Simulation summary

With mBJ, we obtain for InScO3 (space group P63/mmc) (in the ScGaO3 lattice) a mean electron effective mass of 0.50 m_e.
Calculations on sphalerite (ZnS) with DFT (PBEsol) yield a Poisson's ratio (Hill average) of 0.312, a longitudinal speed of sound in a polycrystal of 5.471 km/s, a transverse speed of sound in a polycrystal of 2.860 km/s and an elastic Debye temperature of 356.0 K. As measured, it has a Poisson's ratio of 0.29 (sphalerite, CVD material), a longitudinal speed of sound of 5.38 km/s (sphalerite, isotropic polycrystal average), a transverse speed of sound of 2.776 km/s (295 K, Voigt-Reuss-Hill average of measured elastic constants) and a Debye temperature of 315 K (zincblende).
With WC, we obtain for hexagonal WO3 (space group P6/mmm) a volume of 15.0 Å³/atom. Experimentally, it has a volume of 14.99 Å³/atom (diffraction).
Calculations on Sn2S3Te (space group Ima2) with DFT (PBE) yield a lattice constant a of 7.912 Å, a lattice constant b of 10.78 Å, a lattice constant c of 7.562 Å, a density of 4.749 g/cm³, a mean distance to the nearest neighbour of 2.661 Å and a shortest distance from S to its first shell of neighbours of 2.604 Å.
Calculations on ReTi (space group Cmmm) with DFT-LDA (remark: without LO-TO splitting) yield a highest zone-center phonon frequency of 282 cm-1.
Calculations on Ni3Zr2Ba2O8 (space group I4/mmm) with DFT (PBE) yield a theoretical band gap of 0.00 eV.
Calculations on Ni2CoFe2 (space group R-3m) (+1.5% equibiaxial strain in (0001), other strain components zero) with DFT (PBEsol) yield a mean distance to the nearest neighbour of 2.478 Å, a shortest distance from Fe to its first shell of neighbours of 2.488 Å and a longest distance from Fe to its first shell of neighbours of 2.578 Å.
With rev-vdW-DF2, we obtain for PbSnCO (space group P3m1) a formation energy of 0.01 eV/atom.